Formula	Symmetry	System	Functional	Remark	Result	expt.
InK4BrCl4	Cm	+2.4% equibiaxial strain in (001)	SOGGA	-	hole mass (harmonic mean over directions) 1.060 m_e	-
Pd4RhSc5	P4/mmm	+2% equibiaxial strain in (100)	MACE-MPA-0 (machine-learned potential)	-	energy relative to the unstrained cell 5.707 meV/atom; mean in-plane stress, positive in tension 2.559 GPa	-
CuRu2Zr3	P4/mmm	-	DFT-PBEsol	-	formation energy -0.46 eV per atom	-
NbTa3K4O12	Im-3m	-	DFT (LDA)	-	mean electronic relative permittivity 5.838; long-wavelength refractive index (mean over directions) 2.416; birefringence (extraordinary less ordinary index) 0.000	KTa0.75Nb0.25O3 (alloy, Pm-3m): refractive index = 2.1735 (at 1539 nm)
BiSn2Ag6Co3	P3m1	-	DFT-PBEsol	-	volume 17.0 Å³ per atom	-
ScKC2O6	R-3	at the lattice parameters of KTlC2O6	DFT-PBEsol	-	median energy of the optical transitions 9.108 eV	-
NiRh2Lu	P4/mmm	-	DFT (LDA)	doubtful: it includes the strain energy of another functional's geometry	formation energy -0.44 eV per atom	-
CoIr2W	Ama2	-	SCAN	-	magnetic moment 0.30 μB per atom	-
Cr3WV4N4	Amm2	-	DFT-HSE06	-	volume 9.8 Å³ per atom	-
AuSrSi2	Cmcm	-	DFT-HSE06	-	calculated band gap 0.00 eV	-
HfY5N6	C2/m	at 15 GPa	optB86b-vdW	-	calculated band gap 0.00 eV	-
RuPt	P4/mmm	-	DFT-HSE06	-	volume 14.2 Å³ per atom	-
C3H9ClSi	P21/m	+2% equibiaxial strain in (100)	r²SCAN+rVV10	-	calculated smallest direct gap 6.273 eV	-
Pt2TiNbS8	C2/m	-	DFT-HSE06	doubtful: it includes the strain energy of another functional's geometry	formation energy -0.85 eV per atom	-
C13H12N2O2	P-1	-	PET-OMat-S+D3(BJ) (machine-learned potential)	-	lowest optical phonon at the zone centre (negative if imaginary) 29.66 cm⁻¹	-
CsPo	Pbam	-	DFT-r2SCAN	-	volume 48.5 Å³ per atom	-
CoPd2Re	I4/mmm	at the lattice parameters of MnPd2Co	DFT (LDA)	-	density of states within about 0.2 eV of the Fermi level 1.074 states/eV per atom; mean Fermi velocity 3.144 10⁵ m/s; largest spin moment on one atom 0.000 μB	-
SrCa3Ti4O12	Amm2	-	DFT-HSE06	-	calculated smallest direct gap 3.634 eV	-
Sc5Sb4Se	I4/m	-	PET-OMat-S (machine-learned potential)	-	formation energy -1.07 eV per atom	-
wurtzite germanium carbide	P63mc	-	DFT-PBEsol	-	formation energy 0.37 eV per atom	-
AlB2-type molybdenum diboride	-	ε_[1-100] = -0.5%, uniaxial	DFT-r2SCAN	-	lattice constant a 3.005 Å; lattice constant c 3.334 Å; density 7.467 g/cm³; mean distance to the nearest neighbour 1.958 Å; shortest distance from B to its first shell of neighbours 1.734 Å; longest distance from B to its first shell of neighbours 1.739 Å	unstrained MoB2 (AlB2 type, P6/mmm): density = 7.78 g/cm³ (X-ray density); unstrained MoB2 (C32, P6/mmm): a = 3.05, c = 3.11 Å
Pt2Co3	P-3m1	+1.5% equibiaxial strain in (0001)	WC	-	magnetic moment 1.10 μB per atom	-
AlPd3Ni3Ti5	Imm2	-	DFT-r2SCAN	-	calculated band gap 0.00 eV	-
Cd2Cu2Ba2S5	C2/m	-	AM05	-	calculated smallest direct gap 1.052 eV	band gap = 2.21 eV (UV-vis diffuse reflectance)